orthorhombic HfO$_2$ (Pca2$_1$, no. 29) was studied in optB86b-vdW, where its volume equals 11.0 Å³/atom. As measured, HfO2 (P21/c) has a volume of 11.53 Å³/atom (diffraction).
Cs2HgCl4 (P21) (+0.8% biaxial strain in the (010) plane) was studied in PET-OMat-S (machine-learned potential), where its volume equals 40.7 Å³/atom. When unstrained Cs2HgCl4 (Pnma) is measured, the volume is 35.76 Å³/atom (295 K, diffraction).
Within PBE, orthorhombic YLaO$_3$ is found to have a volume of 15.5 Å³/atom.
Within PBE, trigonal MnCrP$_2$ (P-3m1, no. 164) is found to have an energy of formation of -0.51 eV/atom.
Within PBE, tetragonal Ta2CaBaO6 (#121) is found to have an energy of formation of -2.78 eV/atom.
tetragonal FeNaAs (P4/nmm, no. 129) (+1% uniaxial deformation along [001]) was studied in PBE (remark: doubtful), where its volume equals 17.8 Å³/atom.
In5GaPAs5 (Cm) was studied in PBE+SOC (remark: doubtful: it includes the strain energy of another functional's geometry), where its energy of formation equals -0.23 eV/atom.
orthorhombic LaSO (Cmce, no. 64) (+0.75% uniaxial deformation along [100]) was studied in r2SCAN (remark: without LO-TO splitting), where its top optical phonon equals 503 cm-1. Experimentally, unstrained LaSO (Cmce) has a highest zone-centre phonon of 498 cm⁻¹ (powder, Raman).
Within PBEsol, tetragonal Sn$_6$Ni$_2$Co (I4/mmm, no. 139) ((001) biaxial strain, ε = -1.6%) is found to have a volume of 19.2 Å³/atom.
Within PBEsol+D3(BJ), monoclinic ordered In$_{0.5}$Al$_{0.5}$N (Cm, no. 8) (remark: doubtful: it includes the strain energy of another functional's geometry) is found to have an energy of formation of -0.86 eV/atom.
Within SevenNet-l3i5 (machine-learned potential), TiNbSi4 (F222) (-0.75% uniaxial strain along [001]) is found to have an energy relative to the unstrained cell of 0.802 meV/atom and a uniaxial stress, positive in tension of -2.372 GPa.
A 2D form of AuC$_{12}$ was studied in PET-OMat-S (machine-learned potential) (remark: without LO-TO splitting), where its top optical phonon equals 1564 cm-1.